Simulation summary

Rh3Ni2 [I4/mmm] was studied in HSE12 (remark: doubtful: the cells may be in different spin or electronic states, so their differences needn't come from the stated change), where its density of states within about 0.4 eV of the Fermi level equals 0.776 states/eV per atom.
Within GGA-PBEsol, CaPb₂SnTeS₃ [Pm] is found to have a shear modulus (Hill average) of 25.00 GPa, a Young's modulus (Hill average) of 63.72 GPa, a highest zone-centre vibration of the computed cell of 232.2 cm⁻¹, an energy of mixing from CaPb2SnTe4 and CaPb2SnS4 in the P2/m structure of 25.66 meV/atom, a Poisson's ratio (Hill average) of 0.275 and a longitudinal speed of sound in a polycrystal of 3.603 km/s.
Ir2CoGa4 [R-3m] was studied in GAM, where its density of states within about 0.4 eV of the Fermi level equals 0.582 states/eV per atom.
Within HSE, a Ge_Si center in Ba₂SiSe₄ [P2₁/m] (1 in 4) is found to have a lattice constant a of 7.033 Å, a lattice constant b of 7.090 Å, a lattice constant c of 9.216 Å, a mean distance from the doped site to its 4 nearest neighbours of 2.346 Å and a change in volume per atom of 0.617 %.
a Nb₂V₃Mo₂(0001) slab [R-3m] (18.7 Å film) was studied in GGA-PBEsol, where its work function equals 3.9 eV.
Pb substituting for Ag in Pt2AuAg3 [P-3m1] (1 in 18) was studied in AM05, where its density of states within about 0.4 eV of the Fermi level equals 0.418 states/eV per atom.
Within HSE, a Cr_V center in vanadyl molybdate (VMoO₅) [P4/n] (1 in 4) is found to have a calculated gap between filled and empty levels of 2.091 eV, a net spin moment of the cell of 5 μB and a largest spin moment on one atom of 2.089 μB.
Rb₆Na₂Au₄Bi₃Sb [Cm] was studied in GGA-PBEsol, where its hole mass (harmonic mean over directions) equals 1.197 m_e and its energy of mixing from Rb3NaAu2Sb2 and Rb3NaAu2Bi2 in the Pm structure equals 1.636 meV/atom.
Within HSE, a SrRh₂Zn₂(100) slab [I4/mmm] (6.4 Å film) (remark: doubtful: it includes the strain energy of another functional's geometry) is found to have a surface energy of 1.2 J/m².
Within SevenNet-0+D3(BJ) (machine-learned potential), ordered Mg₀.₅Hg₀.₅S [Pmc2₁] is found to have a formation energy of -0.8 eV per atom.
Within HSE, a neutral O interstitial in ScInGaN3 [C2] (36-atom cell) is found to have a calculated widest gap near the Fermi level of 3.114 eV and a calculated gap between filled and empty levels of 3.114 eV.
A B_C center in Si₄CGe₃ [I-42m] (1 in 8) was studied in r²SCAN (remark: doubtful), where its substitution energy equals 0.0 eV.
A freestanding sheet of SrBiSe₂F [P4/nmm] (1 layer) was studied in HSE06+D3, where its calculated band gap equals 1.0 eV.
Within r²SCAN+D3(BJ), the (11-20) surface of Nb4AlC2As [P-6m2] (4.8 Å film) is found to have a density of states within about 0.2 eV of the Fermi level of 0.570 states/eV per atom.
TaZn₈ [I4/mmm] was studied in WC, where its calculated band gap equals 0.0 eV.
Within HSE, a MnAl₅(10-10) slab [P-62m] (4.0 Å film) is found to have a largest spin moment on one atom of 3.792 μB.
Within HSE, a Nb_Hf center (12-fold site) in Hf₆GeAs₂ [P31m] (1 in 18) (remark: doubtful: it includes the strain energy of another functional's geometry) is found to have a substitution energy of 0.4 eV.
Within r²SCAN, a BaRhIn₂(001) slab [Cmcm] (16.0 Å film) is found to have a work function of 3.7 eV.
Within optB88-vdW, AgCu₂GaS₄ [Pmn2₁] is found to have a density of states within about 0.4 eV of the Fermi level of 0.649 states/eV per atom.
Within r²SCAN, a RbTlI₂(11-20) slab [R3m] (14.7 Å film) is found to have an electron affinity of 2.0 eV.
A Sn_In center in In₂GeSiO₇ [Cm] (1 in 6) was studied in WC (remark: doubtful: it includes the strain energy of another functional's geometry), where its substitution energy equals 1.3 eV.
Within MS-B86bl, a neutral Se vacancy (site 5 of 8) in TaTi2SnSe8 [P3m1] (36-atom cell, from the pure elements) (remark: doubtful: it includes the strain energy of another functional's geometry) is found to have a formation energy of 2.1 eV.
Within r²SCAN, a Cl_Se center (site 2 of 4) in Ta₂WMoSe₈ [P-6m2] (1 in 32) is found to have a density of states within about 0.4 eV of the Fermi level of 0.375 states/eV per atom.
A Tl_In center (2-fold site) in IrIn₃ [P4₂/mnm] (1 in 24) was studied in PET-OMAD-S (machine-learned potential), where its substitution energy equals 0.5 eV.
Within r²SCAN, a P_N center (4-fold site) in Nb₄N₅ [I4/m] (20% P) is found to have a lattice constant a of 7.255 Å, a lattice constant c of 4.290 Å, a mean distance from the doped site to its 4 nearest neighbours of 2.404 Å and a change in volume per atom of 11.43 %.
ZnIn₂Se₂S₂ [Cmm2] was studied in r²SCAN, where its hole mass (harmonic mean over directions) equals 0.396 m_e, its shear modulus (Hill average) equals 22.71 GPa, its Young's modulus (Hill average) equals 58.04 GPa, its highest zone-centre vibration of the computed cell equals 317.7 cm⁻¹, its energy of mixing from ZnIn2Se4 and ZnIn2S4 in the P-42m structure equals 2.901 meV/atom and its Poisson's ratio (Hill average) equals 0.278.
A neutral Mo vacancy (site 1 of 2) in Mo4AlGeC2 [P-6m2] (32-atom cell, from the pure elements) was studied in GGA-PBEsol, where its formation energy equals 1.2 eV.
Within PET-OMAD-S+D3(BJ) (machine-learned potential), Cs₂PdHgCl₆ [I4/mmm] is found to have a volume of 27 Å³ per atom. As measured, it has a volume of 30.03 Å³/atom (diffraction).
a Sc₂Pt₂Ga(100) slab [Immm] (6.3 Å film) was studied in GGA-PBEsol, where its calculated band gap equals 0.0 eV.
A V_N× center (site 2 of 3) in In₃Al₂N₃As₂ [Cm] (30-atom cell) was studied in r²SCAN+SOC, where its density of states within about 0.4 eV of the Fermi level equals 0.184 states/eV per atom.
A freestanding sheet of In₂Ga₂S₃Te₃ was studied in vdW-DF2 (remark: doubtful), where its ionization energy equals 5.1 eV.
Within BEEF-vdW, a Sn_Nb center in NbOBrI₂ [C2] (16.7% Sn) (remark: doubtful) is found to have a net spin moment of the cell of 0.195 μB and a largest spin moment on one atom of 0.024 μB.